Simulation summary

PET-OMAD-S (machine-learned potential) gives tetragonal HfSn3O8 (P-42m) a mean atomic volume of 11.3 Å³ per atom. PET-OMat-S (machine-learned potential) predicts that hexagonal ThCo2 (P6/mmm) has a mean atomic volume of 17.9 Å³ per atom. PET-OMat-S (machine-learned potential) gives HfW2TiO8 (Pm) (-2% uniaxial strain along [010]) (remark: doubtful: it relaxed to a cell whose proportions differ from the given one's by over 8%) a mean atomic volume of 12.0 Å³ per atom. PBEsol gives Rh a mean atomic volume of 13.5 Å³ per atom. Experiment gives it a volume of 13.75 Å³/atom (diffraction). PBE+D3(BJ) predicts that trigonal MoVS2Te2 (P3m1) (+1.5% uniaxial strain parallel to [1-100]) has a mean atomic volume of 20.6 Å³ per atom. MEAM (force field) gives monoclinic NiCu4 (C2/m) ((100) plane strained biaxially by +0.5%) a mean atomic volume of 11.7 Å³ per atom. PBEsol predicts that cubic CaCu5 (F-43m) has a mean atomic volume of 13.9 Å³ per atom. PET-OMat-S (machine-learned potential) gives tetragonal Mo2HfCN2 (I4/mmm) a mean atomic volume of 10.9 Å³ per atom. r2SCAN gives trigonal CaMn2Te3 (P-3m1) (remark: not the ground state) a mean atomic volume of 27.5 Å³ per atom. PBE gives cubic Cu2NiIn (F-43m) (at p = 10 GPa) a mean atomic volume of 13.0 Å³ per atom. PBEsol predicts that rhombohedral SbInNi2O6 (R3) ((0001) plane strained biaxially by +2%) has a mean atomic volume of 11.1 Å³ per atom. PBEsol+D3(BJ) predicts that Ga2AlAs3 (I-4m2) (+1% biaxial strain in the (001) plane) has a mean atomic volume of 22.6 Å³ per atom.